Computed values

YScN2 (C2/m), +2% biaxial strain in the (001) plane by DFT (PBEsol) => a-axis length 11.17 Å, unit cell dimension b 3.371 Å, c-axis lattice parameter 5.692 Å, mass density 5.101 g/cm³, ⟨d$_{NN}$⟩ 2.278 Å, minimum distance from N to its nearest neighbors 2.235 Å
stannite CuGaS$_{4}$Zn$_{2}$, +2% uniaxial strain along [001] by r2SCAN meta-GGA => atomic volume 19.2 A^3/atom; vs experiment: unstrained CuGaS4Zn2 (I-42m): volume = 19.03 Å³/atom (299 K, diffraction)
AlGa$_{2}$S$_{3}$Se$_{3}$Tl$_{3}$ (Cm, no. 8) by r2SCAN meta-GGA => electron effective mass 0.13 m_e
CdSiZn (P-6m2, no. 187), at 8 GPa by DFT-LDA => atomic volume 16.4 A^3/atom
ordered Zr$_{0.5}$Ti$_{0.5}$Si$_{2}$ (F222, no. 22), +0.8% uniaxial strain along [010] by PET-OMat-S (machine-learned potential) => energy difference ΔE with respect to the unstrained lattice 0.590 meV/atom, uniaxial stress σ (positive in tension) 1.576 GPa
ordered In$_{0.8}$Ga$_{0.2}$Bi (R3m, no. 160) by DFT (PBE) => a-axis length 4.792 Å, c-axis lattice parameter 58.69 Å, mass density 6.719 g/cm³, ⟨d$_{NN}$⟩ 2.914 Å, minimum distance from Bi to its nearest neighbors 2.803 Å, first-shell Bi bond distance (max.) 2.970 Å
ilmenite-type magnesium metastannate by PET-OMat-S (machine-learned potential) => atomic volume 11.7 A^3/atom
zinc blende gallium(III) arsenide by GW (G0W0 from PBE) => calculated E$_{gap}$ 0.99 eV; vs experiment: band gap = 1.42 eV (zincblende, 300 K, spectroscopic ellipsometry)
BiSbSe3 (R3m), -0.5% uniaxial strain along [11-20] by DFT-LDA => atomic volume 26.4 A^3/atom
SiH (P-3m1), -3% biaxial strain in the (0001) plane by rev-vdW-DF2 => softest optical mode frequency at q = 0 (negative if unstable) 406.6 1/cm
CdPb$_{3}$SeTe$_{3}$ (Pmmm, no. 47) by DFT-LDA => calculated E$_{gap}$ 0.00 eV
W2S3Se (Pmn21) by PET-OMAD-S+D3(BJ) (machine-learned potential) => atomic volume 17.2 A^3/atom
B2 W$_{0.5}$Mo$_{0.5}$ by LDA (VWN) => electronic density of states near the Fermi level (within about 0.2 eV) 0.539 states/eV per atom
GaIn$_{2}$N$_{3}$ (Pm, no. 6), +1.2% uniaxial strain along [010] by DFT (PBEsol) => atomic volume 14.1 A^3/atom
ordered Cd$_{0.5}$Hg$_{0.5}$Cl$_{2}$ (C2/m, no. 12) by PBE+D3(BJ) => calculated lowest direct bandgap 2.548 eV
Ni$_{2}$P$_{5}$Zr$_{4}$ (P-3m1, no. 164) by DFT (PBE) => net spin moment 0.00 Bohr magnetons per atom